[r2SCAN meta-GGA] Sc2NiPtSb2 in P-4m2: V/N = 20.2 Å³ per atom
[DFT (PBEsol)] Cs5HBr4 in C2/m: one-third of the trace of the high-frequency dielectric tensor = 2.744, orientationally averaged refractive index in the long-wavelength limit = 1.656
[r2SCAN meta-GGA] MgPbSSe in R3m: orientationally averaged effective hole mass (harmonic average) = 0.317 m_0, VRH shear modulus G = 33.23 GPa, polycrystalline Young's modulus (Hill) = 84.59 GPa, elastic stiffness coefficient c11 = 99.28 GPa, elastic stiffness coefficient c12 = 40.22 GPa
[PET-OMat-S+D3(BJ) (machine-learned potential)] BiInS3 in Cmc21: lowest q = 0 optical phonon frequency ν_opt (minus sign if imaginary) = 25.16 1/cm
[r2SCAN meta-GGA] corundum-type In2O3, biaxial ε_∥ = -1.5%, (11-20) plane: perpendicular strain ε_⊥ along the (11-20) normal = 1.381 %
[HSE12s] CsRb2P in Fm-3m: elastic stiffness coefficient c44 = 9.96 GPa, ν_VRH = 0.312, v_L (polycrystal) = 2.568 km/s, polycrystalline shear wave velocity = 1.342 km/s, Debye temperature from elastic constants = 133.8 K
[DFT (PBEsol)] TaTiGeSi3 in C2: V/N = 14.4 Å³ per atom
[PET-OMat-S (machine-learned potential)] In2CoNiSb2 in R3m, biaxial ε_∥ = -0.5%, (10-10) plane (remark: without LO-TO splitting): highest-frequency Γ mode without LO–TO splitting = 191 1/cm
[DFT (PBEsol)] PtHgF6 in R-3: computed minimum direct energy gap = 1.748 eV
[DFT (PBEsol)] w-BN, under uniaxial strain of +1.2% in the [1-100] direction: V/N = 5.9 Å³ per atom; vs experiment: unstrained BN (F-43m): volume 5.91 Å³/atom (diffraction)
[MS0] orthorhombic MgSiN2 in Pna21, biaxial ε_∥ = -0.8%, (001) plane: computed minimum direct energy gap = 5.377 eV; vs experiment: MgSiN2 (Pna21): smallest direct gap 6.35 eV (film, optical transmittance)
[r2SCAN meta-GGA] NiAs-type IrSn in P63/mmc, at 1.5 GPa (remark: without LO-TO splitting): highest-frequency Γ mode without LO–TO splitting = 176 1/cm
[r²SCAN+rVV10] HfTiSSe3 in P3m1, at 1.5 GPa: lowest q = 0 optical phonon frequency ν_opt (minus sign if imaginary) = 31.12 1/cm
[SCAN] MgTiIrAl in F-43m, (001) biaxial strain, ε_∥ = +2.4%, ε_⊥ = 0: computed minimum direct energy gap = 1.217 eV
[HSE06 hybrid DFT] ZnIr2Sn2 in P-3m1: density of states within about 0.2 eV of the Fermi energy = 0.294 states/eV per atom, VRH shear modulus G = 61.87 GPa, polycrystalline Young's modulus (Hill) = 164.8 GPa, elastic stiffness coefficient c11 = 227.6 GPa, elastic stiffness coefficient c12 = 127.2 GPa, elastic stiffness coefficient c13 = 116.5 GPa
[HSE06 hybrid DFT] Sr2Y in I4/mmm (remark: doubtful: the average over energy may be far from the value at the Fermi level itself, and can even change the other way): density of states within about 0.2 eV of the Fermi energy = 1.370 states/eV per atom
[PET-OMAD-S (machine-learned potential)] ordered WVSi1.5Ge0.5 in Pm: lowest q = 0 optical phonon frequency ν_opt (minus sign if imaginary) = 87.72 1/cm
[r2SCAN meta-GGA] Al3NAs2 in I-4m2, at 8 GPa (remark: without LO-TO splitting): highest-frequency Γ mode without LO–TO splitting = 544 1/cm
[r2SCAN meta-GGA] Hf3ZrCN3 in P3m1: V/N = 12.0 Å³ per atom
[SCAN] ZrGe in Fm-3m: density of states within about 0.2 eV of the Fermi energy = 0.229 states/eV per atom, ⟨v_F⟩ = 4.844 10⁵ m/s
[PET-MAD-S 1.6+D3(BJ) (machine-learned potential)] FrYS2 in P63/mmc: VRH shear modulus G = 24.51 GPa, polycrystalline Young's modulus (Hill) = 61.77 GPa, elastic stiffness coefficient c11 = 80.15 GPa, elastic stiffness coefficient c12 = 24.05 GPa, elastic stiffness coefficient c13 = 21.51 GPa, elastic stiffness coefficient c33 = 92.53 GPa
[r2SCAN meta-GGA] Cu4ZnAl in C2/m, -0.75% biaxial strain in the (100) plane (remark: doubtful: it relaxed to a cell whose proportions differ from the given one's by over 8%): density of states within about 0.2 eV of the Fermi energy = 0.250 states/eV per atom, strain energy = 0.631 meV/atom, average in-plane stress (tensile positive) = -1.162 GPa
[r2SCAN meta-GGA] TaNb3Ti2C3 in P3m1: density of states within about 0.2 eV of the Fermi energy = 0.741 states/eV per atom
[r2SCAN meta-GGA] ZrGa2Ge in P4/mmm: formation enthalpy = -0.36 eV/atom